Calculated properties

crystal; space group; case; expt.; theory; remark; result
CoHf6Te2; P-62m; -; -; r2SCAN meta-GGA; -; density of states N(E) averaged over approximately E_F ± 0.2 eV 0.505 states/eV per atom
ZnSc2O; R-3m; -; -; GGA-PBEsol; -; "elastic stiffness constant C13 68.72 GPa; elastic stiffness constant C33 177.2 GPa; elastic stiffness constant C44 67.49 GPa; VRH Poisson's ratio 0.259; longitudinal sound velocity v_l (polycrystalline) 6.326 km/s; transverse acoustic velocity v_T in polycrystalline form 3.606 km/s"
SnTi2; P63/mmc; -; -; SCAN; doubtful: the average over energy may be far from the value at the Fermi level itself, and can even change the other way; density of states N(E) averaged over approximately E_F ± 0.2 eV 0.508 states/eV per atom
Ir3Ce; R-3m; +0.8% uniaxial strain along [11-20]; unstrained Ir3Ce (rhombohedral PuNi3 type, R-3m): a = 5.295, c = 26.219 Å (hexagonal setting, diffraction); r2SCAN meta-GGA; -; "cell parameter along the c axis 26.41 Å; theoretical density 16.65 g/cc; average nearest-neighbor distance ⟨d_NN⟩ 2.738 Å; minimum first-shell coordination distance d_min of Ir 2.635 Å; longest Ir–X distance (X = first-shell neighbor) 3.487 Å; mean ε_trans -0.322 %"